DFT results

compound; symmetry; system; functional; remark; result; experimental value
ZnTe with As impurities at 10^17.8 cm⁻³, grown at 1000 °C under conditions corresponding to 0.2 on a scale from anion-poor (0) to anion-rich (1); -; -; r2SCAN; -; "log₁₀(p/cm⁻³) 18.15; log10 of the compensating charge concentration in cm⁻³ 12.96; supersaturation in energy terms -1.30 eV"; -
SrPtF6; R-3; -; an optimally tuned hybrid (PBE-based, with a spin-orbit correction); -; computed energy difference ΔEg between the smallest direct and fundamental band gaps using the optimally tuned (OT) hybrid 0.06 eV; -
Nb8AsSe; P21/m, No. 11; -; DFT-r2SCAN; -; mean atomic volume 18.2 A^3/atom; -
Ca2P2S6; P21/c, No. 14; -; DFT-HSE06; -; computed lowest direct bandgap 4.24 eV; -
InAlO2; I-42d; -; DFT-HSE06; -; "computed lowest direct bandgap 2.55 eV; ρ_calc 4.81 g/cm³; energy relative to competing phases 254 meV/atom"; -
Ca2SbBr; Fm-3m, No. 225; -; DFT-PBEsol; -; mean atomic volume 27.4 A^3/atom; -
(100) La2ON surface; I41/amd, No. 141; -; DFT-r2SCAN; -; vacuum work function 2.01 eV; -
technetium hydride Tc2H; P-3m1, No. 164; (0001) face, alternative termination; r2SCAN+rVV10; -; specific surface energy 2.35 J/m2; -
intermetallic TiNbPd8; Pmm2, No. 25; -; DFT-r2SCAN; -; mean atomic volume 15.0 A^3/atom; -
ZnTe with P impurities at 10^19.42 cm⁻³, grown at 1000 °C under conditions corresponding to 0.45 on a scale from anion-poor (0) to anion-rich (1); -; -; HSE (33% exact exchange) defect energies in mass action; -; "log₁₀(p/cm⁻³) 19.42; log10 of the compensating charge concentration in cm⁻³ 16.59"; -
(001) Mo5B2Sb surface; I4/mcm, No. 140; alternative termination; r2SCAN+rVV10; -; specific surface energy 1.93 J/m2; -
tetragonal germanium disulfide; I-42d, No. 122; -; r2SCAN+rVV10; -; heat of formation -0.40 eV atom⁻¹; GeS2 (P21/c): formation enthalpy = -125 kJ/mol (at 298 K, by fluorine bomb calorimetry)
BaSiO3; R-3m; -; DFT-r2SCAN; -; "EST (hole) 0.55 eV; position of the hole polaron level relative to the valence band edge 2.00 eV"; -
DySiTe3; P-31m, No. 162; -; DFT-r2SCAN; -; "ρ_calc 5.68 g/cm³; energy relative to competing phases 111 meV/atom"; -
germanium grown at 750 °C with gallium and tin doping concentrations of 10^20.41 and 10^20 cm⁻³; -; -; HSE (25% exact exchange in Si, 33% in Ge) defect energies in mass action; an upper limit; log10 of the compensating charge concentration in cm⁻³ 12; -
defect complex in GaAs formed by adding 1 B and 2 H and removing 1 Ga (charge state −2, configuration 549946); -; -; PBEsol; -; E − E_initial 0.00 eV; -